Simulation summary

* C$_7$H$_8$N$_4$S (space group P2$_1$, no. 4): r2SCAN+D3(BJ) (remark: doubtful: the cell isn't fully relaxed) atomic volume 9.9 Å3/atom [measured: volume 10.49 Å³/atom (296 K, diffraction)]
* NiSn$_2$F$_6$ (space group P$\bar{3}$, no. 147), ferromagnetic (0001) planes stacked antiferromagnetically: B3LYP (remark: doubtful: it includes the strain energy of another functional's geometry) E − E(FM start) 3.32 meV per Ni atom
* Al$_8$Ga$_4$AuPtLa$_2$ (space group I4/mmm, no. 139): vdW-DF3-opt1 atomic volume 19.1 Å3/atom
* Ta$_2$Sn$_2$O$_7$ (space group C2/m, no. 12): r2SCAN directional harmonic mean hole mass ⟨1/m$_h$*⟩⁻¹ 0.889 m₀
* Zn$_6$AgBa (space group P4/mmm, no. 123): PET-MAD-S 1.6 (machine-learned potential) atomic volume 20.3 Å3/atom
* Co$_3$Sb (space group Pm$\bar{3}$m, no. 221): revTPSS ΔH$_f$ 0.00 eV atom⁻¹
* ZrTi2Pt2NiGe3 (space group Imm2): PBEsol configurational energy (Cm ordering taken as zero) -5.414 meV atom⁻¹
* H4Hg2N2BrCl (space group Pmm2), +1.2% biaxial strain in the (001) plane: HSE06 calculated E$_g$ (direct) 3.620 eV, directional harmonic mean hole mass ⟨1/m$_h$*⟩⁻¹ 0.868 m₀, strain energy per atom 0.979 meV atom⁻¹, ⟨σ$_∥$⟩ (tension positive) 0.617 GPa